Computed values

## Ca2AlTaO6 in P21/c
DFT-LDA results
static dielectric constant: 20.3
observed: Ca(Al0.5Ta0.5)O3 (alloy, perovskite, P21/c): static permittivity = 20 (ceramic, microwave frequency)

## 6H-B Ba3NiSb2O9
GGA-PBEsol results
unit-cell parameter a: 5.772 angstrom
unit cell dimension c: 14.307 angstrom
observed: a = 5.837, c = 14.392 Å (hexagonal elpasolite, X-ray diffraction)

## monoclinic Ba2CuTeO6 in No. 12
AM05 results
remark: in its own antiferromagnetic order
magnetization M: 0.00 μB/atom

## orthorhombic SrMgSnSe4 in No. 43
HSE results
unit-cell parameter a: 21.966 angstrom
b lattice parameter: 22.161 angstrom
unit cell dimension c: 13.457 angstrom
observed: a = 21.76, b = 21.858, c = 13.406 Å (293 K, diffraction, on the paper's own axes)

## hexagonal BiTeCl (bismuth tellurochloride) in No. 186, based on the r²SCAN-rVV10 crystal structure
r2SCAN with spin-orbit coupling results
calculated electronic band gap: 0.61 eV
observed: band gap = 0.77 eV (an absorption edge that doping may raise slightly, at 5 K, by infrared transmission, on thin flakes)

## orthorhombic CrC6O6 (chromium hexacarbonyl) in No. 62
PBE+U results
volume: 19.8 Å^3/atom
observed: volume = 14.88 Å³/atom (11 K, diffraction)

## B2 LaAg
r²SCAN results
volume: 27.8 Å^3/atom
observed: volume = 26.58 Å³/atom (diffraction)

## ZnAl2O4 spinel in Fd-3m
BLYP results
volume: 9.9 Å^3/atom
observed: volume = 9.46 Å³/atom (diffraction)

## rock salt europium sulfide
r2SCAN0 results
bulk modulus: 54 GPa
observed: bulk modulus = 60 GPa

## L12 scandium trialuminide
MACE-MPA-0 (a learned potential that was trained on PBE), at its own relaxed structure and not DFT's results
formation energy per atom: -0.45 eV atom⁻¹
observed: formation enthalpy = -174 kJ/mol, or -0.451 eV/atom (L12 ordered cubic, 300 K)

## Mn2Al3Si3O11(OH)3 in P21/m
HSEsol results
formation energy per atom: -2.61 eV atom⁻¹

## GaNb4S8 in F-43m
HSEsol results
calculated electronic band gap: 0.00 eV
observed: band gap = 0.13 eV (cubic lacunar spinel, single crystal, 300 K, infrared reflectivity)

## orthorhombic CsSmGeSe4 in No. 19
r2SCAN+rVV10 results
unit-cell parameter a: 6.713 angstrom
b lattice parameter: 7.075 angstrom
unit cell dimension c: 18.255 angstrom
observed: a = 6.707, b = 7.067, c = 18.334 Å (298 K, diffraction, on the paper's own axes)

## K2B4O7 in P-1
r2SCAN+rVV10 results
formation energy per atom: -2.60 eV atom⁻¹
observed: K2B4O7 (phase not stated): formation enthalpy = -796.9 kcal/mol (polycrystal, 298 K, solution calorimetry)

## paraguanajuatite (bismuth selenide)
r²SCAN results
elastic constant C33: 18.4 GPa
elastic constant C44: 8.6 GPa
elastic constant C66: 27.7 GPa

## cementite-type Pd3Si
r2SCAN+D3 results
unit-cell parameter a: 5.776 angstrom
b lattice parameter: 7.518 angstrom
unit cell dimension c: 5.249 angstrom
observed: a = 5.735, b = 7.555, c = 5.26 Å (diffraction, on the paper's own axes)